Task: estimate the r2SCAN result for Al₄PAs₂Sb (#25).
Answer: lowest zone-centre optic mode frequency (negative when imaginary) 75.32 cm^-1

Task: estimate the PBEsol result for PtH₄ (#109) (ε_biax = -2% in the (001) plane).
Answer: E_strain 1.782 meV atom⁻¹ and direction-averaged in-plane stress σip (positive for tension) -1.770 GPa

Task: estimate the MACE-MPA-0 (machine-learned potential) result for NiAgCu2 (R-3m).
Answer: average volume per atom 13.4 Å³/atom

Task: estimate the PBEsol result for Al₂AsSb (#160).
Answer: K0 61 GPa

Task: estimate the PBE result for VNbO₄ (#113) (at the lattice parameters of TaNbO₄).
Answer: DOS near EF (about ±0.4 eV) 0.415 states/eV per atom, spin polarisation in the vicinity of the Fermi level 90.88 % and maximum site-projected spin moment 1.662 μ_B

Q: What does PBE give for Sc₂InN₃ (#164) (ε_biax = -2.4% in the (0001) plane)?
A: The E_strain is 20.65 meV atom⁻¹ and the direction-averaged in-plane stress σip (positive for tension) is -11.56 GPa.

Task: estimate the PBE result for SnSiGe₂ (#156) (-2.4% axial strain in the [112̄0] direction).
Answer: lowest zone-centre optic mode frequency (negative when imaginary) 40.55 cm^-1

Task: estimate the LDA result for Na2CdSi (F-43m) (remark: doubtful).
Answer: lowest zone-centre optic mode frequency (negative when imaginary) 140.2 cm^-1

Task: estimate the PBEsol result for hexagonal niobium disilicide.
Answer: lattice parameter a 4.769 Å, lattice parameter c 6.567 Å, volumetric mass density 5.743 g/cc, mean distance to the closest neighbouring atom 2.571 Å, minimum first-shell distance around Nb 2.602 Å and longest Nb–neighbour distance in the first coordination sphere 2.812 Å
Experiment gives NbSi2 (P6422) a = 4.785, c = 6.576 Å (CrSi2 type (C40), X-ray diffraction) and a density of 5.7 g/cm³ (X-ray).

Task: estimate the WC result for C (Fd-3m).
Answer: arithmetic mean of the Voigt and Reuss shear moduli 510.1 GPa, Hill-averaged Young's modulus 1096 GPa, second-order elastic constant C11 1021 GPa, second-order elastic constant C12 133.1 GPa and second-order elastic constant C44 559.9 GPa
Experiment gives it a shear modulus of 532.6 GPa (diamond, single crystal, GHz-ultrasonic interferometry), a Young's modulus of 1100 GPa (diamond, approximate value), a C11 of 1076 GPa (diamond, 300 K), a C12 of 125 GPa (cubic, single crystal) and a C44 of 576 GPa (diamond, 300 K).

Task: estimate the MACE-MPA-0 (machine-learned potential) result for PbSrZr₂O₆ (#225) (remark: without LO-TO splitting).
Answer: ω_max(Γ) 805 cm^-1

Q: What does PET-OMat-S (machine-learned potential) give for In4Al2P3As3 (Pmm2) (-3% biaxial strain in the (001) plane)?
A: The E_strain is 13.41 meV atom⁻¹ and the direction-averaged in-plane stress σip (positive for tension) is -2.844 GPa.

Q: What does PBEsol give for Ge13C3 (Cm)?
A: The average volume per atom is 18.3 Å³/atom.

Task: estimate the CHGNet 0.3.0 (machine-learned potential) result for SiSn (#186) (ε_biax = +1% in the (0001) plane) (remark: without LO-TO splitting).
Answer: ω_max(Γ) 314 cm^-1

Q: What does CHGNet 0.3.0 (machine-learned potential) give for NbSiC₂ (#156) (+1.5% axial strain in the [11̄00] direction)?
A: The E_strain is 0.884 meV atom⁻¹ and the applied uniaxial stress (σ > 0 for tension) is 2.255 GPa.

Q: What does RPBE give for SnSi₄C₅ (#119) (remark: doubtful: it includes the strain energy of another functional's geometry)?
A: The enthalpy of formation is 0.03 eV per atom.

Task: estimate the r2SCAN result for Sr₂SnPbO₆ (#123) (2 GPa).
Answer: calculated minimum direct band gap 1.431 eV

Q: What does PBEsol+D3(BJ) give for LiInSe₂ (lithium selenoindate) (#156) (remark: doubtful: the gap is so narrow that the bands may be crossed or inverted)?
A: The calculated band gap is 0.05 eV.
In the lab, LiInSe2 (Pna21) shows a band gap of 2.85 eV.

Task: estimate the PBEsol result for Th₂BiN₂ (#139).
Answer: average volume per atom 22.6 Å³/atom
Measurements on Th2BiN2 (I4/mmm) find a volume of 22.62 Å³/atom (diffraction).

Task: estimate the PBEsol result for hexagonal diplatinum silicide (ε_biax = -1.2% in the (0001) plane).
Answer: lattice parameter a 6.413 Å, lattice parameter c 3.615 Å, volumetric mass density 16.18 g/cc, mean distance to the closest neighbouring atom 2.407 Å, minimum first-shell distance around Pt 2.356 Å and longest Pt–neighbour distance in the first coordination sphere 2.847 Å
Experimentally, unstrained Pt2Si (C22, P-62m) has a = 6.525, c = 3.603 Å. Experimentally, unstrained Pt2Si (β, Fe2P type, P-62m) has a density of 16.271 g/cm³ (X-ray density).

Task: estimate the HSE06 result for a 2D sheet of GeSc₂Te₄.
Answer: calculated band gap 1.53 eV

Q: What does PBEsol give for NaSr₂O₆Br (#225) (remark: doubtful)?
A: The enthalpy of formation is -1.54 eV per atom.

Q: What does SevenNet-0 (machine-learned potential) give for CoPdNi (#156)?
A: The second-order elastic constant C44 is 48.86 GPa, the Voigt-Reuss-Hill Poisson ratio ν_VRH is 0.367, the polycrystalline longitudinal sound velocity is 5.353 km s⁻¹, the vt (polycrystal) is 2.452 km s⁻¹ and the elastic Debye temperature θD is 353.1 K.

Q: What does PBEsol give for SnSiO4 (Cmmm) (-1.5% biaxial strain in the (010) plane)?
A: The calculated band gap is 2.44 eV.

Q: What does r2SCAN give for Ir2B3 (C2/m) (-0.75% uniaxial strain along [001])?
A: The longest B–neighbour distance in the first coordination sphere is 2.273 Å and the avg. transverse strain εT is 0.271 %.

Task: estimate the PBEsol result for ScNiO₃ (#99) (6 GPa).
Answer: lattice parameter a 3.546 Å, lattice parameter c 3.969 Å, volumetric mass density 5.044 g/cc, mean distance to the closest neighbouring atom 1.887 Å, minimum first-shell distance around O 1.801 Å and longest O–neighbour distance in the first coordination sphere 1.888 Å

Q: What does PBEsol give for AlBi₂FeO₆ (#146) (20 GPa)?
A: The lattice parameter a is 5.251 Å, the lattice parameter c is 12.42 Å, the volumetric mass density is 10.03 g/cc, the mean distance to the closest neighbouring atom is 1.947 Å and the avg. NN distance at the Al site (6 neighbors) is 1.849 Å.

Q: What does PET-MAD-S 1.6 (machine-learned potential) give for Ge₉Si₂C₅ (#6)?
A: The arithmetic mean of the Voigt and Reuss shear moduli is 31.63 GPa, the Hill-averaged Young's modulus is 83.85 GPa, the Voigt-Reuss-Hill Poisson ratio ν_VRH is 0.325, the polycrystalline longitudinal sound velocity is 5.014 km s⁻¹, the vt (polycrystal) is 2.551 km s⁻¹ and the elastic Debye temperature θD is 334.8 K.

Q: What does HSE06 give for Pb3Sn2S5 (C2/m) (+3.38% shear strain between [100] and [010])?
A: The calculated minimum direct band gap is 0.352 eV.

Q: What does TASK give for TiAsCl (P3m1)?
A: The calculated band gap is 0.89 eV.

Task: estimate the PBEsol result for HfZr₂SiO₈ (#38) (at the lattice parameters of HfZr₂GeO₈).
Answer: hole effective mass (harmonic mean over directions) 2.498 m_e

Q: What does PBE give for InGa₂AlO₆ (#146) (ε_biax = -2.4% in the (0001) plane)?
A: The calculated band gap is 2.90 eV.